RbSbS2 in C2/c, (0 2 1)-oriented surface; r²SCAN+rVV10; surface formation energy 0.29 J/m²
ordered Ga0.5Al1.5Te3 in Pm; r²SCAN; formation enthalpy -0.51 eV per atom
HoCo3B2 in P6/mmm; GGA-PBEsol; mean atomic volume 10.4 Å3/atom; vs expt.: volume = 10.99 Å³/atom (diffraction)
ReRuOs in Cmcm; r²SCAN; G 239 GPa; modulus of elasticity 596 GPa
RbZn2Sb2 in P-3m1; the Boltzmann equation for a metal (on r²SCAN's electron-phonon coupling, with PBEsol's spin-orbit correction); electron mean free path λ at 300 K (r2SCAN, with any SOC correction) 4.9 nm; ρph(300 K) from r2SCAN with any SOC correction 63.02 μΩ cm; ρ(300 K) for 8 nm × 8 nm wire (r2SCAN, SOC-corrected where applicable) 56.7 μΩ cm; electron transport relaxation time τtr at 300 K (Drude model, r2SCAN, incl. any SOC correction) 8.5 fs; ratio of the largest to the smallest principal resistivity 57.94; lowest principal resistivity ρ_min at 300 K (phonon scattering only) 42.38 μΩ cm
V2P3 in C2/m; r²SCAN; bulk modulus K 158 GPa
BaCu2O4 in Cmmm; HSE06+D3; mean atomic volume 15.1 Å3/atom
RuTeS in P213; HSE06; calculated minimum direct band gap 1.68 eV
PtSnSe in Pca21; r²SCAN; calculated energy band gap 0.44 eV
La2Ti2O7 in P21, temperature: 300; HSE06; c-axis κl at T = 300 K obtained by solving the BTE at the HSE06 level 1.07 W/(m K)
MoS2 in P63/mmc, carriers: holes; a thermal average over PBEsol's bands (fitted to HSE06's); HSE06 hole conductivity mass m*_cond 0.632 m_e
CdGa3SiP5 in C2221, temperature: 300; r²SCAN; lattice thermal conductivity κL in the c direction at 300 K from the phonon BTE with the r2SCAN functional 25.44 W/(m K)